Simulation summary

- cadmium sulphide (CdS) [P63/mmc, No. 194], (10-10) slab, 9.9 Å film: r²SCAN theoretical min. direct gap 1.072 eV; vs experiment: bulk CdS (P63mc): band gap = 2.5 eV
- lutetium tantalate (LuTaO4) [P2/c, No. 13], (001) slab, 7.9 Å film: GGA-PBEsol theoretical min. direct gap 3.102 eV
- ZrWS2Se2 [P3m1]: LDA (VWN) average DOS within approximately ±0.4 eV of the Fermi level 0.264 states/eV per atom
- PbSr2BaO [P4/mmm, No. 123]: PBE+D3(BJ) (remark: doubtful) G_VRH 28.24 GPa, isotropic Young's modulus in the Voigt–Reuss–Hill (VRH) scheme 68.81 GPa, Poisson's ratio νH in the Hill approximation 0.218, polycrystalline longitudinal sound velocity 3.632 km/s, polycrystalline transverse sound velocity 2.180 km/s, Debye temperature from elastic constants 231.2 K
- MoHfP2 [Imm2, No. 44]: GGA-PBE density of states at the Fermi level 0.149 states/eV per atom
- ε-tantalum nitride [P-62m, No. 189]: GGA-PBEsol mean atomic volume 11.2 Å³ per atom; vs experiment: volume = 11.34 Å³/atom (diffraction)
- TaMo2TiS8 [Pmm2, No. 25], neutral Mo vacancy (site 2 of 2), 24-atom cell: r2SCAN+D3(BJ) mean outward displacement of first-shell atoms from the defect site 0.077 angstrom, maximum change in position of a host atom 0.136 angstrom
- AuPd [R-3m, No. 166]: GGA-PBE average electron speed at the Fermi level 4.980 10⁵ m/s